DFT results

We ran DFT-PBEsol on gadolinium scandate (GdScO₃) (space group Pnma) and found that its average volume per atom is 12.3 Å3/atom. As measured, GdScO3 (Pnma) has a volume of 12.47 Å³/atom (diffraction).
We ran BLYP on half-Heusler GdPdBi and found that its average volume per atom is 27.5 Å3/atom.